Calculated properties

tetragonal Fe4Ir2GaSn [P-4m2, no. 115] was studied in PET-OMat-S (machine-learned potential) (remark: without LO-TO splitting), where its highest optical phonon frequency at Γ equals 244 1/cm. Within rVV10, C12H36Cl12O6S6Tc3 [P-1] (at 3 GPa) (remark: without LO-TO splitting) is found to have a highest optical phonon frequency at Γ of 3136 1/cm. Within SevenNet-0 (machine-learned potential), tetragonal ZrNiCuSi2 [I-4m2, no. 119] (remark: without LO-TO splitting) is found to have a highest optical phonon frequency at Γ of 510 1/cm. Mo4Ru5Al [P4/mmm] was studied in PET-OMat-S (machine-learned potential) (remark: without LO-TO splitting), where its highest optical phonon frequency at Γ equals 334 1/cm. Within MACE-MPA-0 (machine-learned potential), orthorhombic Ag2SiTe3 [Imm2, no. 44] (remark: without LO-TO splitting) is found to have a highest optical phonon frequency at Γ of 320 1/cm. Within CHGNet 0.3.0 (machine-learned potential), Y3VO6 [R3] (remark: without LO-TO splitting) is found to have a highest optical phonon frequency at Γ of 569 1/cm. triclinic C10H8Br2Cl2N2Pd [P-1, no. 2] was studied in rVV10 (remark: without LO-TO splitting), where its highest optical phonon frequency at Γ equals 3137 1/cm. trigonal W5MoN6 [P3m1, no. 156] was studied in PBEsol (remark: without LO-TO splitting), where its highest optical phonon frequency at Γ equals 743 1/cm. Within HSE06, tetragonal Sc2AuTl [P4/mmm, no. 123] (remark: without LO-TO splitting) is found to have a highest optical phonon frequency at Γ of 221 1/cm. Within PET-OMat-S (machine-learned potential), orthorhombic YCoMn [Pmma, no. 51] (remark: without LO-TO splitting) is found to have a highest optical phonon frequency at Γ of 342 1/cm. Within SevenNet-l3i5 (machine-learned potential), orthorhombic Ba7Al3O2 [Cmmm, no. 65] (remark: without LO-TO splitting) is found to have a highest optical phonon frequency at Γ of 191 1/cm. monoclinic Bi2RuCoO6 [C2/m, no. 12] was studied in MACE-MPA-0 (machine-learned potential) (remark: without LO-TO splitting), where its highest optical phonon frequency at Γ equals 556 1/cm. Within PET-OMat-S (machine-learned potential), cubic TaNbNiAl [F-43m, no. 216] (remark: without LO-TO splitting) is found to have a highest optical phonon frequency at Γ of 276 1/cm. Within MACE-MPA-0 (machine-learned potential), trigonal Ta3TiW2C3 [P3m1, no. 156] (remark: without LO-TO splitting) is found to have a highest optical phonon frequency at Γ of 574 1/cm. hexagonal Cs4RbKSb2 [P-6m2, no. 187] was studied in PET-MAD-S 1.6 (machine-learned potential) (remark: without LO-TO splitting), where its highest optical phonon frequency at Γ equals 104 1/cm. Within PET-OMat-S (machine-learned potential), monoclinic V2W2C3 [C2/m, no. 12] (remark: without LO-TO splitting) is found to have a highest optical phonon frequency at Γ of 756 1/cm. hexagonal Ta6FeBi2 [P-62m, no. 189] was studied in MACE-MPA-0 (machine-learned potential) (remark: without LO-TO splitting), where its highest optical phonon frequency at Γ equals 171 1/cm. orthorhombic Pb2SnSSe2 [Imm2, no. 44] was studied in PBEsol (remark: without LO-TO splitting), where its highest optical phonon frequency at Γ equals 174 1/cm. Within PET-OMat-S (machine-learned potential), tetragonal Cu5Li4 [I4/mmm, no. 139] (remark: without LO-TO splitting) is found to have a highest optical phonon frequency at Γ of 454 1/cm. In experiments on CO2 (alpha-CO2 (cubic), Pa-3), the highest zone-centre phonon is 2344 cm⁻¹ (film, 65 K, infrared transmission spectroscopy). Within r2SCAN+D3(BJ), carbon dioxide phase III (under biaxial strain of +1.5% in the (010) plane) (remark: without LO-TO splitting) is found to have a highest optical phonon frequency at Γ of 2390 1/cm. Ni5PdAl2 [I4/mmm] was studied in EAM (force field) (remark: without LO-TO splitting), where its highest optical phonon frequency at Γ equals 334 1/cm. Within SevenNet-0 (machine-learned potential), VNi [Pmma] (remark: without LO-TO splitting) is found to have a highest optical phonon frequency at Γ of 240 1/cm. monoclinic C12H9NOS2 [P21/c, no. 14] (at 1 GPa) was studied in rVV10 (remark: doubtful: the cell isn't fully relaxed; without LO-TO splitting), where its highest optical phonon frequency at Γ equals 3204 1/cm. Within Stillinger-Weber (force field), trigonal ordered HgSe0.375Te0.625 [P3m1, no. 156] (remark: without LO-TO splitting) is found to have a highest optical phonon frequency at Γ of 204 1/cm. monoclinic Ru3Pt2Ni [C2/m, no. 12] was studied in MACE-MPA-0 (machine-learned potential) (remark: without LO-TO splitting), where its highest optical phonon frequency at Γ equals 208 1/cm. Within PBEsol, cubic Pb6SnO8 [Fm-3m, no. 225] (remark: without LO-TO splitting) is found to have a highest optical phonon frequency at Γ of 478 1/cm. Ni7CuIn4 [P-6m2] was studied in MACE-MPA-0 (machine-learned potential) (remark: without LO-TO splitting), where its highest optical phonon frequency at Γ equals 225 1/cm. Within MACE-MPA-0 (machine-learned potential), CsK2Ag3C6 [C2/m] (remark: without LO-TO splitting) is found to have a highest optical phonon frequency at Γ of 1919 1/cm. Within r2SCAN+D3(BJ)-ATM, Y2Ge2O7 [P43212] (remark: without LO-TO splitting) is found to have a highest optical phonon frequency at Γ of 891 1/cm. monoclinic C6H3Cl2NO2 [P21/m, no. 11] (at 2 GPa) was studied in PET-OMat-S+D3(BJ) (machine-learned potential) (remark: without LO-TO splitting), where its highest optical phonon frequency at Γ equals 3187 1/cm. Within vdW-DF2, rhombohedral Ag3CuF8 [R-3m, no. 166] (remark: without LO-TO splitting) is found to have a highest optical phonon frequency at Γ of 428 1/cm. Within PBEsol, Ba2ScAl3O8 [P3] (remark: without LO-TO splitting) is found to have a highest optical phonon frequency at Γ of 950 1/cm.